Simulation summary

When HfSn2SiO8 (#156) is calculated with DFT (PBEsol), the calculated smallest valence-to-conduction band gap at the same k-point is 2.865 eV.

When NaAlAsI (#69) (+1% biaxial strain in the (010) plane) is calculated with SCAN, the calculated smallest valence-to-conduction band gap at the same k-point is 1.793 eV.

We ran HSE06@PBE on SnZnS2 (#187) and found that its calculated smallest valence-to-conduction band gap at the same k-point is 1.506 eV.

When BaSrTi2O6 (BST 50/50) (#38) (at 2 GPa) is calculated with DFT (r2SCAN), the calculated smallest valence-to-conduction band gap at the same k-point is 2.594 eV. Experiment gives BaSrTi2O6 (alloy, Pm-3m) a smallest direct gap of 3.96 eV (film, optical transmittance).